Crystal	Space group	System	Theory	Remark	Result	lab value
trigonal ZrTi<sub>2</sub>Te<sub>6</sub>	P-31m	In-on-Ti substitution (In<sub>Ti</sub>), on 1 of 6 sublattice sites	rev-vdW-DF2	-	ΔE<sub>sub</sub> 2.28 eV	-
trigonal Zn<sub>8</sub>SSe<sub>7</sub>	P3m1	neutral Se vacancy (V<sub>Se</sub>) (site 7 of 7), supercell size: 48 atoms, reference: pure elements	PET-OMat-S (machine-learned potential)	-	ΔE<sub>f</sub> 3.43 eV	-
tetragonal CrPt<sub>5</sub>	P4/mmm	(1 0 1)-oriented surface, 10.6 Å thick film	MGGAC	-	E<sub>vac</sub> − E<sub>F</sub> 4.96 eV	-
rhombohedral Y<sub>4</sub>PdZn<sub>2</sub>Al	R-3m	(10-10)-oriented surface, 4.3 Å thick film	r2SCAN+SOC	-	calculated band gap E<sub>g</sub> 0.00 eV	-
Nb2Co3Cu	Ama2	-	PBEsol	-	minimum optical phonon frequency ω<sub>min</sub> at the Γ point (imaginary modes negative) 52.72 cm⁻¹	-
cubic Ba<sub>2</sub>CaRuO<sub>6</sub>	Fm-3m	(1 1 0)-oriented surface, 5.9 Å thick film	HSE06	not the ground state	conduction band minimum below the vacuum level 3.22 eV	-
Hf2NiSi3	Fmmm	-	r2SCAN+rVV10	-	average DOS within approximately ±0.4 eV of the Fermi level 0.238 states/eV per atom	-
hexagonal Y<sub>3</sub>Au<sub>2</sub>Ag<sub>3</sub>	P-62m	(10-10)-oriented surface, 19.1 Å thick film	rev-vdW-DF2	-	E<sub>vac</sub> − E<sub>F</sub> 3.69 eV	-
monoclinic MgCd<sub>3</sub>SeTe<sub>3</sub>	Pm	-	PET-OMAD-S+D3(BJ) (machine-learned potential)	-	transverse acoustic velocity v<sub>T</sub> in polycrystalline form 1.475 km/s; Debye characteristic temperature from elastic data 157.5 K	-
NpTe	Pm-3m	(110) surface, 10.4 Å film	HSE06	-	calculated band gap E<sub>g</sub> 0.00 eV	-
monoclinic Rb<sub>2</sub>ZrCl<sub>4</sub>Br<sub>2</sub>	C2/m	-	HSEsol	-	calculated band gap E<sub>g</sub> 4.50 eV	Rb2ZrCl4Br2 (alloy, Fm-3m): optical gap = 3.78 eV (optical band gap)
SrCaHgP2	Cmc21	(010) surface, 8.3 Å film	r2SCAN+D4	-	specific surface energy 0.91 J/m2	-
orthorhombic Sr<sub>2</sub>Pd<sub>3</sub>	Cmce	(1 1 0)-oriented surface, 7.2 Å thick film	MACE-MPA-0 (machine-learned potential)	-	specific surface energy 0.88 J/m2	-
orthorhombic Ca<sub>2</sub>ZnO<sub>3</sub>	Immm	(1 0 0)-oriented surface, 9.7 Å thick film	rigid-ion Morse (force field)	-	specific surface energy 1.43 J/m2	-
tetragonal Ba<sub>8</sub>Mg	I4/mmm	(1 1 0)-oriented surface, 10.1 Å thick film	r²SCAN	-	E<sub>vac</sub> − E<sub>F</sub> 2.46 eV	-
Ca5Bi3O	Fmmm	As substituting for Bi (9-fold site), 1 in 12	PBEsol	-	ΔE<sub>sub</sub> -0.51 eV	-
cubic TiRuFeGe	F-43m	-	LDA	doubtful: it includes the strain energy of another functional's geometry	E<sub>f</sub> -0.64 eV/atom	-
Pt<sub>7</sub>Ni<sub>2</sub>	-	(11-20) slab, film thickness ~7 Å, {211}-oriented with respect to the parent cubic axes	SCAN+rVV10	-	calculated band gap E<sub>g</sub> 0.00 eV	-
WMo4S8Se2	Cm	P substituting for S (site 4 of 8), 1 in 24	rVV10	doubtful: it relaxed to a cell whose proportions differ from the given one's by over 8%	ΔE<sub>sub</sub> 1.62 eV	-
monoclinic Ge<sub>3</sub>SiC	Cm	-	PBEsol	-	average DOS within approximately ±0.4 eV of the Fermi level 0.078 states/eV per atom	-
orthorhombic Nb<sub>2</sub>MoWSe<sub>8</sub>	Pmm2	-	BEEF-vdW	-	volume per atom 22.7 Å^3/atom	-
Ta2SnO6	C2/m	(010) surface, 7.7 Å film	mBEEF	doubtful: it includes the strain energy of another functional's geometry	specific surface energy 0.49 J/m2	-
A-site-ordered perovskite LaCr<sub>4</sub>Cu<sub>3</sub>O<sub>12</sub>	-	Cl-on-O substitution (Cl<sub>O</sub>), on 1 of 24 sublattice sites	r2SCAN+rVV10	doubtful: it includes the strain energy of another functional's geometry	ΔE<sub>sub</sub> 2.78 eV	-
orthorhombic Rh<sub>2</sub>Ge	Pnma	-	PBEsol	-	E<sub>f</sub> -0.49 eV/atom	-
Al6Cu2CoRh(11-20) slab	P3m1, no. 156	film thickness 8.1 Å	PBEsol	-	calculated band gap E<sub>g</sub> 0.00 eV	-
tetragonal Ti<sub>3</sub>WCo<sub>2</sub>	P4/mmm	-	PBEsol	-	average DOS within approximately ±0.4 eV of the Fermi level 0.940 states/eV per atom	-
tetragonal Rh<sub>4</sub>Ni<sub>5</sub>	I4/mmm	(1 0 0)-oriented surface, 3.9 Å thick film	HSE06	-	maximum spin magnetic moment on a single atom 1.276 μ_B	-
orthorhombic FeCo<sub>4</sub>Pt<sub>5</sub>	Pmmm	(1 1 0)-oriented surface, 4.3 Å thick film	PBEsol	doubtful	spin polarisation in the vicinity of the Fermi level -58.58 %	-
orthorhombic Ba<sub>3</sub>Sr<sub>2</sub>Ca	Cmmm	(1 0 0)-oriented surface, 6.6 Å thick film	r2SCAN+SOC	doubtful	average DOS within approximately ±0.2 eV of the Fermi level 1.261 states/eV per atom	-
tetragonal MgZn<sub>2</sub>Al<sub>2</sub>	I4/mmm	-	PET-MAD-S 1.6 (machine-learned potential)	-	compression modulus 72 GPa	-
tetragonal Sr<sub>2</sub>YTaO<sub>6</sub>	I4/m	-	r²SCAN	-	volume per atom 14.2 Å^3/atom	Sr2YTaO6 (P21/c): volume = 14.04 Å³/atom (293 K, diffraction)
trigonal InGa<sub>3</sub>Te<sub>3</sub>S	P3m1	neutral In antisite on the S site (In<sub>S</sub>), calculated in a cell of 32 atoms	LDA	doubtful: the moment doesn't fit the electron count, so bands are partly filled on this k-mesh	M<sub>tot</sub> per cell 0.774 μ_B; maximum spin magnetic moment on a single atom 0.199 μ_B	-